Computed values

crystal, symmetry, system, method, result, experimental value
ramsdellite TiO2, Pnma, +3% uniaxial strain along [010], HSE, volume 12 Å³/atom, unstrained TiO2 (Pnma): volume 11.43 Å³/atom (diffraction)
trigonal NiCo4Pd, P3m1, -, PBEsol+DMFT, largest lasting moment of a d shell in the paramagnet 1.049 μB; largest instantaneous moment of a d shell 1.700 μB; mass enhancement of the quasiparticles 2.286, -
monoclinic MoWRu2Ni4Si10, C2, -, r²SCAN, formation energy -0.3 eV/atom, -
cubic WAl12, Im-3, -, GGA-PBEsol, lattice constant a 7.540 Å; density 3.933 g/cm³; mean distance to the nearest neighbour 2.717 Å, "a = 7.58 Å (WAl12 type), density 3.88 g/cm³ (cubic)"
hexagonal LaCdPb, P63mc, -, GGA-PBEsol, density of states within about 0.2 eV of the Fermi level 0.683 states/eV per atom; shear modulus (Hill average) 28.53 GPa; Young's modulus (Hill average) 72.83 GPa; elastic constant C11 94.45 GPa; elastic constant C12 44.57 GPa; elastic constant C13 37.16 GPa, -
orthorhombic KBa2BiO5, Immm, (010)-plane biaxial strain: -1.5%, MACE-MPA-0 (machine-learned potential), "energy relative to the unstrained cell 4.161 meV/atom; mean in-plane stress, positive in tension -2.272 GPa", -
monoclinic Y5O7, C2/m, +1.5% strain applied along the [010] axis, HSE, calculated band gap 0.0 eV, -
rhombohedral Ti2PbN, R-3m, -, r2SCAN+SOC, formation energy -1.0 eV/atom, -